DFT results

compound	space group	case	method	remark	volume [Å^3/atom]	expt.
In2GeTe	I-42d	(001) biaxial strain, ε = -0.8%	r2SCAN meta-GGA	-	32.5	-
PtCu2In	I-4m2	-	DFT (PBEsol)	-	14.4	-
In2PSb	C2/m	-	GAM	-	26.6	-
CuInAl3GaSe8	R3m	-	r2SCAN meta-GGA	-	22.0	-
Cr4PdGaS8	F-43m	-	PET-OMat-S (machine-learned potential)	-	18.0	-
SrAgAsO4	Cmcm	-	N12	-	15.1	-
Mg2SeTe	P4/mmm	-	HSE06 hybrid DFT	-	23.3	-
magnesium hexafluorosilicate	Fm-3m	-	r2SCAN+D4	-	12.2	-
Sc2InGaO6	P-3m1	P = 3 GPa	DFT (PBEsol)	-	11.9	-
Ba2MgH6	P-3m1	-	HSE06 hybrid DFT	-	14.0	-
Cd3Cu	P4/mmm	-	DFT (PBEsol)	-	18.1	-
Ti4AsPS4	P2/m	-	rVV10	-	18.6	-
TiIr	Cmmm	(001) biaxial strain, ε = -1.5%	vdW-DF-C09	-	14.4	unstrained TiIr (P4/mmm): volume 14.74 Å³/atom (diffraction)
La4Mg3Ga	R-3m	P = 3 GPa	vdW-DF2	-	29.4	-
FePdCu2	P4mm	uniaxially strained by +2% along [100]	DFT (PBEsol)	-	12.3	-
dicobalt silicide	Fm-3m	-	DFT-LDA	-	11.5	Co2Si (Pnma): volume 10.89 Å³/atom (diffraction)
germanium arsenide	I4mm	-	HSE06 hybrid DFT	-	20.2	-
Cs3Li3Sb2	R-3m	-	DFT (PBEsol)	-	38.1	-
ZrIn3	I4/mmm	-	HSEsol	-	21.6	-
GeSi3	Cm	-	GFN1-xTB (tight binding)	-	22.5	-
Se4O9	R-3	-2% biaxial strain in the (0001) plane	HSE06+D3(BJ)	-	11.8	-
silicon phosphide	R-3m	-	rev-vdW-DF2	-	20.4	SiP (Cmc21): volume 20.64 Å³/atom (293 K, diffraction)
NbW3	P4_2/mmc	-	DFT (PBEsol)	-	16.3	-
CaMgAg2Zn	F222	-	r2SCAN meta-GGA	-	21.5	-
half-Heusler lithium zinc arsenide	-	-	r2SCAN meta-GGA	-	17.2	-
MgHgS2	Pmmn	-	DFT (PBEsol)	-	19.2	-
IrB	Pnma	-	r2SCAN meta-GGA	doubtful	11.5	-
gold(III) phosphate	C2/c	-	DFT (PBEsol)	-	14.4	-
Ti5Ru	Cmmm	-	HISS	-	16.1	-
MgCdS2	R3m	-1.5% biaxial strain in the (0001) plane	PBEsol+D3(BJ)	-	22.9	-
RbTlPdF3Br	Pm	(001) biaxial strain, ε = +2%	DFT (PBEsol)	-	22.8	-
HfSnGe2O8	Cmmm	-	DFT (PBEsol)	-	10.9	-